ordered Sr0.5Ca0.5O (space group I41/amd) by DFT (r2SCAN) -> cell volume per atom 15.5 A^3/atom
V15In16BiO64 (space group P1) by DFT (r2SCAN) -> cell volume per atom 11.3 A^3/atom
CeTh6HfO16 (space group Cm), no spin by DFT (r2SCAN) -> cell volume per atom 14.0 A^3/atom
SiC (space group Cmc21) by DFT (r2SCAN) -> cell volume per atom 10.4 A^3/atom; vs experimental value: SiC (51-layer polytype, R3m): volume 10.34 Å³/atom (diffraction)
Ba3O5C (space group I4/mcm) by DFT (r2SCAN) -> cell volume per atom 15.4 A^3/atom
MgBa2F6 (space group I4/mmm) by DFT (r2SCAN) -> cell volume per atom 14.8 A^3/atom
BeMgTe2 (space group I-42d) by hybrid DFT (HSE06) -> cell volume per atom 27.5 A^3/atom
ordered Zr0.75Ti0.25C (space group R-3m) by DFT (r2SCAN) -> cell volume per atom 12.3 A^3/atom
YCa3O4 (space group P4/mmm) by DFT (r2SCAN) -> cell volume per atom 13.7 A^3/atom
Ga2ZnP4H4 (space group I-4) by HSEsol -> cell volume per atom 16.0 A^3/atom
NbSnO4 (space group Cmmm) by r2SCAN+rVV10 -> cell volume per atom 12.0 A^3/atom
Cu2ZrSi2 (space group I4/mmm) by DFT (r2SCAN) -> cell volume per atom 14.2 A^3/atom
Zr8C7 (space group Fm-3m) by DFT (r2SCAN) -> cell volume per atom 13.9 A^3/atom
Al2Sc (space group Cmmm), spin-restricted by DFT (r2SCAN) -> cell volume per atom 18.0 A^3/atom
Al4Fe3Mn (space group Im-3m), spin-restricted by DFT (r2SCAN) -> cell volume per atom 11.6 A^3/atom
PdAuRe2N4 (space group Pmmm) by DFT (r2SCAN) -> cell volume per atom 14.3 A^3/atom